Calculated properties

alpha-PbO2-type titanium(IV) oxide, -0.8% uniaxial strain along [001] | GFN1-xTB (tight binding) (remark: without LO-TO splitting) | highest optical phonon frequency at Γ: 708 cm^-1; vs expt.: unstrained TiO2 (P42/mnm): highest zone-centre phonon 828 cm⁻¹ (300 K, polarised Raman)